DFT results

G0W0 with the Wannier-Mott model (from r2SCAN) gives Ag2InGaTe4 (I-4) (remark: with the binding by the Wannier-Mott model) a calculated optical energy gap from BSE on top of G0W0 of 1.11 eV and a lowest direct exciton energy (G0W0+BSE) of 1.11 eV. In the lab, AgGa0.5In0.5Te2 (alloy, I-42d) shows a band gap of 1.12 eV (film, 295 K, optical absorption edge).

G0W0 with the Bethe-Salpeter equation (from r2SCAN) predicts that MgGeO3 (R3c) (remark: estimated for the indirect exciton, with the direct one at 5.22 eV) has a calculated optical energy gap from BSE on top of G0W0 of 5.15 eV. When MgGeO3 (Pbca) is measured, the optical gap is 5.68 eV (polycrystal, 295 K, diffuse reflectance).